Computed values

Within BEEF-vdW, CsCeCdSe3 [Cmcm, #63] is found to have an atomic volume of 35.5 Å³ per atom. In experiments on CsCeCdSe3 (Cmcm), the volume is 32.91 Å³/atom (153 K, diffraction).
CsTbCdSe3 [Cmcm, #63] was studied in MS2, where its atomic volume equals 31.7 Å³ per atom. Measurements on it find a volume of 31.23 Å³/atom (153 K, diffraction).
CrF2 [P2_1/c, #14] was studied in revTPSS, where its atomic volume equals 13.3 Å³ per atom. Experimentally, CrF2 (P21/c) has a volume of 12.96 Å³/atom (diffraction).
Within BEEF-vdW, Ta4AlC3 [P63/mmc] is found to have an atomic volume of 12.8 Å³ per atom. As measured, Ta4AlC3 (P63/mmc) has a volume of 12.64 Å³/atom (293 K, diffraction).
L12 LaPd3 [Pm-3m, #221] was studied in revPBE+D3, where its atomic volume equals 17.7 Å³ per atom. Experimentally, it has a volume of 18.89 Å³/atom (diffraction).
AlB2-type NbB2 was studied in B3LYP, where its atomic volume equals 9.3 Å³ per atom.
Ba5In4Te4S7 [Imm2, #44] was studied in DFT-LDA, where its atomic volume equals 29.7 Å³ per atom. In experiments on it, the volume is 31.43 Å³/atom (293 K, diffraction).
Within r2SCAN+D3, rhombohedral Sb2Te3 is found to have an atomic volume of 32.8 Å³ per atom. Experiment gives it a volume of 31.97 Å³/atom (302 K, diffraction).
chalcopyrite CdGeAs2 [I-42d] was studied in optB88-vdW, where its atomic volume equals 26.1 Å³ per atom.
Within r2SCAN meta-GGA, Lu5Si3 [P6_3/mcm, #193] is found to have an atomic volume of 22.4 Å³ per atom. Experimentally, Lu5Si3 (P63/mcm) has a volume of 22.35 Å³/atom (diffraction).
BaGa4Se7 [Pc] was studied in rVV10, where its atomic volume equals 27.5 Å³ per atom. When it is measured, the volume is 26.01 Å³/atom (93 K, diffraction).
Within LAK, HoPt3 [Pm-3m, #221] is found to have an atomic volume of 17.8 Å³ per atom. Measurements on it find a volume of 16.78 Å³/atom (diffraction).
NaCrSi2O6 [C2/c, #15] was studied in B3LYP, where its atomic volume equals 10.8 Å³ per atom. Measurements on it find a volume of 10.46 Å³/atom (diffraction).
AlV4S8 [F-43m] was studied in HSEsol, where its atomic volume equals 17.6 Å³ per atom.
gamma-Si3N4 was studied in HSE06 hybrid DFT, where its atomic volume equals 8.2 Å³ per atom. Experiment gives Si3N4 (P63/m) a volume of 10.39 Å³/atom (150 K, diffraction).
VCo3 [P6_3/mmc, #194] was studied in RPBE, where its atomic volume equals 11.3 Å³ per atom. Experiment gives VCo3 (P6/mmm) a volume of 11.21 Å³/atom (diffraction).